Crystal & Symmetry & System & Functional & Volume per atom [A^3/atom] & lab value \\
\hline
GaPdBaSi₂ & I4mm & - & PBEsol & 20.0 & - \\
Y3AgO6 & P2/m & - & r2SCAN & 13.4 & - \\
ZnCuPt₂ & Fm-3m & - & r2SCAN & 13.7 & - \\
Cu2MgSiS4 & Pc & - & HSE12s & 19.1 & Cu2MgSiS4 (Pmn21): volume = 18.83 Å³/atom (293 K, diffraction) \\
HfNb3CN2 & Imm2 & - & PBEsol & 12.3 & - \\
Al₂GaAs₃ & Immm & - & PET-OMAD-S (machine-learned potential) & 18.3 & - \\
Sc6AlGaN2 & Fm-3m & - & HSE06 & 16.8 & - \\
Be₃Ba₃AsP₂H₃ & R3 & - & PBEsol & 17.0 & - \\
YNaSTe & R3m & - & r2SCAN & 27.9 & - \\
TiHfO & P3m1 & - & MACE-MPA-0 (machine-learned potential) & 13.9 & - \\
Ru₆WNbSi₄ & I4/mmm & at p = 4 GPa & optPBE-vdW & 13.5 & - \\
TaBa₂ScO₆ & Amm2 & - & r2SCAN & 14.1 & - \\
GaTiB & P-6m2 & - & r2SCAN & 12.2 & - \\
Cd₂BeTe₃ & P3m1 & (0001) in-plane biaxial strain of +2.4% & r2SCAN & 31.9 & - \\
Be2Zn3CdSe3STe2 & P1 & - & PBEsol & 22.4 & - \\
PbMg₂SiAs₄ & I-4 & - & HSE06 & 26.2 & - \\
In₂Au₄La & I4/mmm & - & r2SCAN & 21.2 & - \\
MgCu2SnTe4 & I-42m & - & r2SCAN & 30.0 & - \\
fluorite-type In₂Au & - & - & rMS-RPBEl & 23.7 & volume = 22.91 Å³/atom (diffraction) \\
GaAl₃Rb₄Si₂Ge₂ & Imm2 & - & HSE06 & 30.6 & - \\
InB₃As₄ & R3m & at p = 10 GPa & HSE12 & 15.1 & - \\
Cd₄Mg₂TeSSe₄ & C2/m & - & LDA & 21.8 & - \\
cubic AlNaCs₂F₆ & Fm-3m & (001) in-plane biaxial strain of +2% & PBEsol & 16.0 & unstrained AlNaCs2F6 (R-3m): volume = 16.42 Å³/atom (diffraction) \\
Hg₄BeSe₅ & I-4 & (001) in-plane biaxial strain of +1% & PBEsol & 26.0 & - \\
GaSb & - & - & PET-OMAD-S (machine-learned potential) & 28.5 & - \\
WLuO₄ & Cmmm & - & r2SCAN & 12.5 & - \\
GaTe & R-3m & -1.5% uniaxial strain along [11-20] & r2SCAN+D3(BJ) & 30.2 & unstrained GaTe (C2/m): volume = 29.94 Å³/atom (diffraction) \\
Ga₂In₃N₄As & R3m & ε_[0001] = +2.25%, uniaxial & r2SCAN & 16.2 & - \\
PbSi₄C₃Ge₂ & Cm & - & r2SCAN+rVV10 & 15.2 & - \\
Mg₃CdS₂Te₂ & Pm & - & PET-MAD-S 1.6 (machine-learned potential) & 28.4 & - \\
TiLiKRbOF₅ & Imm2 & - & HSE06 & 13.8 & - \\
YZr4O9 & P1 & - & HSE06 & 12.1 & - \\